Computed values

| compound | space group | system | method | result | experimental value |
|---|---|---|---|---|---|
| TaHf2S5Se | P3m1, no. 156 | neutral vacant S site (VS) (site 2 of 5), 36-atom supercell, referenced to the pure elements | PBE+D3(BJ) | formation energy E_f 4.20 eV | - |
| Co-Cu compound CoCu | P-3m1, no. 164 | - | MEAM (force field) | bulk modulus K 177 GPa | - |
| ordered Mg0.5Zn0.5O (11-20) | P3m1, no. 156 | film 4.9 angstroms in thickness | HSE06@PBE | theoretical E_gap 3.98 eV | Mg0.5Zn0.5O (alloy, P63mc): band gap 4.5 eV (film) |
| gallium scandium oxide (GaSc3O6) | R-3, no. 148 | - | r2SCAN+rVV10 | theoretical largest energy gap near the Fermi level 4.832 eV; theoretical HOMO-LUMO gap 4.832 eV | - |
| indium monotelluride (InTe) | - | two-dimensional crystal | HSE06 | theoretical E_gap 1.83 eV | - |
| PtWTa2SiGe3 | Pm, no. 6 | - | PET-OMat-S (machine-learned potential) | mean atomic volume 16.2 Å³/atom | - |
| ordered In0.75Ga0.25Se | Cm, no. 8 | - | SevenNet-0+D3(BJ) (machine-learned potential) | bulk modulus K 32 GPa | - |
| W-Mo compound WMo5 | P2/m, no. 10 | (100) surface plane, film 8.2 angstroms in thickness | PBEsol | average distance from each atom to its closest neighbor 2.564 angstrom; film thickness (nucleus to nucleus) 6.729 angstrom; smallest interatomic separation 2.451 angstrom | - |
| PbI2 | - | sheet | revPBE | average in-plane Young's modulus Y_2D 12.74 N/m | - |
| ordered W0.5Mo0.5Te2 | Pm, no. 6 | - | PBE | D(E) averaged from about 0.4 eV below to about 0.4 eV above E_F 0.333 states/eV per atom | - |
| thorium palladium hydride (ThPd2H2) | P6/mmm, no. 191 | (11-20) surface plane, film 6.9 angstroms in thickness | r²SCAN | surface energy σ 1.23 J/m^2 | - |
| molybdenum trisulfide (MoS3) | Imma, no. 74 | - | PBE | D(E) averaged from about 0.4 eV below to about 0.4 eV above E_F 0.615 states/eV per atom | - |